Simulation summary

## monoclinic Sn₄SSe₃ (Pm)
GW (G0W0 from PBEsol) results
theoretical minimum direct band gap: 1.006 eV
measured: Sn4SSe3 (alloy, Pnma): band gap = 0.99 eV (77 K)

## hexagonal Al₂SeS (P6̄m2), +2.4% (0001) biaxial strain, out-of-plane dimension fixed
GW (G0W0 from PBE) results
theoretical minimum direct band gap: 3.096 eV